First-principles data

1. SnTiS₄, freestanding sheet, in-plane εxx = εyy = +2.4%: DFT (PBE) valence band maximum below the vacuum level 6.60 eV
2. Al₃PSb₂ (space group Imm2, #44): PET-OMat-S (machine-learned potential) bulk modulus 57 GPa
3. B2 RuSc (space group Pm3̄m, #221), -3.6% strain along [001], no Poisson relaxation: WC density of electronic states g(E) within roughly 0.2 eV on either side of the Fermi level 0.907 states/eV per atom, ⟨vF⟩ 5.172 10⁵ m/s
4. GaBNSb (space group Pmm2, #25): rev-vdW-DF2 maximum distance from Sb to its first-shell neighbors 2.685 Å
5. TaSi₃C₄ (space group Pm, #6), at 3 GPa: DFT (r2SCAN) density of electronic states g(E) within roughly 0.2 eV on either side of the Fermi level 0.266 states/eV per atom
6. MgZnO2 (space group P3m1), P3m1 order with 50% unlike pairs: DFT-LDA mean atomic volume 11.6 Å^3/atom
7. InGa3Al2N6 (space group Cm): PET-OMAD-S (machine-learned potential) formation enthalpy -0.77 eV/atom
8. ordered Ba₀.₅Sr₀.₅HfO₃ (space group Imm2, #44), at 20 GPa: DFT (PBEsol) (remark: without LO-TO splitting) highest-frequency Γ mode without LO–TO splitting 905 1/cm
9. InB7N8 (space group Amm2): rev-vdW-DF2 calculated Eg 0.39 eV
10. Ba3Al2In2 (space group Immm): DFT (PBEsol) mean atomic volume 35.6 Å^3/atom
11. L12 Pd3Fe (space group Pm-3m): DFT (PBE) density of electronic states g(E) within roughly 0.2 eV on either side of the Fermi level 0.833 states/eV per atom, spin polarization near EF -48.27 %, largest single-site spin moment (m_max) 3.262 μB, Voigt–Reuss–Hill shear modulus 60.12 GPa, Young's modulus (Voigt–Reuss–Hill average) 160.7 GPa, elastic stiffness coefficient c11 211.7 GPa; vs experiment: ordered moment = 2.7 μB (Cu3Au type, for Fe), C11 = 206 GPa (L12 ordered (Cu3Au type), 80 K)
12. L12 PtNi₃ (space group Pm3̄m, #221): PW91 density of electronic states g(E) within roughly 0.2 eV on either side of the Fermi level 1.609 states/eV per atom, spin polarization near EF -70.29 %, largest single-site spin moment (m_max) 0.759 μB
13. Pb₄Fe₃Ru (space group R3, #146): DFT (PBE) density of electronic states g(E) within roughly 0.2 eV on either side of the Fermi level 0.605 states/eV per atom, spin polarization near EF -26.44 %, largest single-site spin moment (m_max) 2.544 μB
14. wurtzite GaAs (space group P63mc), -2.25% uniaxial strain along [11-20]: HSE06@PBE calculated Eg 1.31 eV; vs experiment: unstrained GaAs (F-43m): band gap = 1.43 eV (bulk)
15. Pd₂Pt₄GeSi₂ (space group Immm, #71), -1.5% axial strain in the [010] direction: DFT (r2SCAN) mean atomic volume 15.8 Å^3/atom
16. ordered Sn₀.₅Si₀.₅O₂ (space group F4̄3m, #216): DFT (PBE) (remark: doubtful) harmonic average of the effective mass of holes over crystal directions 2.118 m_e